Computed values

With revPBE+D3, we obtain for Heusler Ru2MnGa an average volume per atom of 12.9 A^3/atom. Calculations on lawsonite (CaAl2Si2O7(OH)2·H2O) in Cmcm with BLYP yield a unit-cell edge length a of 5.945 angstrom, a length of lattice vector b of 9.000 angstrom and a unit-cell edge length c of 13.334 angstrom. In experiments on CaAl2Si2O7(OH)2·H2O (Cmcm), a = 5.847, b = 8.79, c = 13.128 Å (295 K, diffraction, on the paper's own axes). Calculations on PbVO3Cl in Pnma with revPBE (remark: it relaxed far from the starting structure) yield a unit-cell edge length a of 12.235 angstrom, a length of lattice vector b of 5.350 angstrom and a unit-cell edge length c of 8.358 angstrom. In experiments on PbVO3Cl (Pnma), a = 10.022, b = 5.288, c = 7.171 Å (single crystal, 153 K, single-crystal X-ray diffraction, on the paper's own axes). With SCAN, we obtain for Cs3Nb2AsSe11 in Cc an E_form of -0.88 eV/atom. With PBEsol, harmonic, on the crystal relaxed again in that, we obtain for Ca(OH)2 in P-3m1 a highest zone-center phonon frequency with LO-TO splitting of 3676 1/cm. Calculations on LiBa4Ta3O12 in P63mc with HSE06, corrected for spin-orbit coupling yield a theoretical E_gap of 4.66 eV. Calculations on KZn4(BO3)3 in P2/c with SCAN yield a unit-cell edge length a of 6.866 angstrom, a length of lattice vector b of 4.981 angstrom, a unit-cell edge length c of 12.466 angstrom and a lattice parameter β of 92.75 °. With optB88-vdW, we obtain for zinc-blende CuCl in F-43m an effective isotropic shear modulus μ of 7.77 GPa, a polycrystalline Young's modulus E of 22.2 GPa, an aggregate Poisson's ratio of 0.429, an elastic stiffness c11 of 58.3 GPa, an elastic stiffness c12 of 49.1 GPa and an elastic stiffness c13 of 49.1 GPa. When it is measured, the shear modulus is 8.9 GPa, the Young's modulus is 24.8 GPa, the Poisson's ratio is 0.396 (zincblende, Hill average from single-crystal stiffnesses, ultrasonic pulse), the C11 is 45.4 GPa (cubic, single crystal, 298 K) and the C12 is 36.3 GPa (sphalerite). Calculations on galena (PbS) with vdW-DF-cx yield a bulk elastic modulus of 60 GPa. Experimentally, PbS (Fm-3m) has a bulk modulus of 58.6 GPa (galena, 298 K, adiabatic, from single-crystal constants). With SCAN, we obtain for Sr3Cu2Sc2O5S2 in I4/mmm an E_form of -2.66 eV/atom. Calculations on rock-salt MgO with DFT-r2SCAN yield a total (electronic + ionic) dielectric constant of 9.8. Experiment gives it a static permittivity of 9.65 (periclase, at 1 MHz). Calculations on diopside (CaMgSi2O6) in C2/c with PBE0 yield an E_form of -3.06 eV/atom. When CaMgSi2O6 (C2/c) is measured, the formation enthalpy is -3210.8 kJ/mol (diopside, 298.15 K). Calculations on Mn3Sn in P6_3/mmc with PBE0 yield a unit-cell edge length a of 5.971 angstrom and a unit-cell edge length c of 4.773 angstrom. In the lab, Mn3Sn (P63/mmc) shows a = 5.67, c = 4.53 Å (diffraction). With DFT (LDA), we obtain for alpha-CuN3 an average volume per atom of 10.5 A^3/atom. With r2SCAN-L, we obtain for NdTe2 in P4/nmm an E_form of -1.40 eV/atom. Calculations on rock-salt CsH with r2SCAN0 yield a bulk elastic modulus of 10 GPa. Measurements on it find a bulk modulus of 8 GPa (NaCl structure).